| Crystal | Space group | Case | Theory | Result | experiment |
|---|---|---|---|---|---|
| AgCNS | R3m, no. 160 | - | rev-vdW-DF2 | volume 23 Å³/atom | AgCNS (C2/c): volume = 18.00 Å³/atom (293 K, diffraction) |
| AgLu<sub>2</sub>AsSe<sub>2</sub> | I-4m2, no. 119 | lattice parameters set to AgIn<sub>2</sub>AsSe<sub>2</sub> values | HSE | calculated smallest direct gap 2.521 eV | - |